{"compound": "tetragonal Zr4SeS3", "space_group": "I4mm, #107", "method": "GFN1-xTB (tight binding)", "volume [Å³/atom]": 20.4}
{"compound": "triclinic PdCo2Sn4", "space_group": "P-1, #2", "method": "DFT (PBEsol)", "volume [Å³/atom]": 18.2}
{"compound": "Al2B2Sb3As", "space_group": "Cm", "method": "r2SCAN+rVV10", "volume [Å³/atom]": 22.0}
{"compound": "orthorhombic Ag3SF2", "space_group": "Immm, #71", "method": "DFT (r2SCAN)", "volume [Å³/atom]": 15.9}
{"compound": "D1a WNi4", "experimental value": "volume 11.67 Å³/atom (diffraction)", "method": "MEAM (force field)", "volume [Å³/atom]": 11.7}
{"compound": "tetragonal La2Co2GeSi", "space_group": "P4mm, #99", "method": "DFT (PBEsol)", "volume [Å³/atom]": 19.4}
{"compound": "rhombohedral KTiS2", "space_group": "R3m, #160", "method": "DFT (r2SCAN)", "volume [Å³/atom]": 20.6}
{"compound": "BeZn2STe2", "space_group": "P63mc", "method": "SOGGA", "volume [Å³/atom]": 22.8}
{"compound": "LaAuPt2", "space_group": "Cmcm", "method": "PET-MAD-S 1.6 (machine-learned potential)", "volume [Å³/atom]": 20.9}
{"compound": "Ba2ZnBiSb", "space_group": "Cmc21", "method": "hybrid DFT (HSE06)", "volume [Å³/atom]": 37.6}
{"compound": "orthorhombic Li6Be3SiGe2", "space_group": "Imm2, #44", "method": "DFT (PBEsol)", "volume [Å³/atom]": 12.1}
{"compound": "tetragonal MoPd8", "space_group": "I4/mmm, #139", "method": "DFT (PBEsol)", "volume [Å³/atom]": 14.5}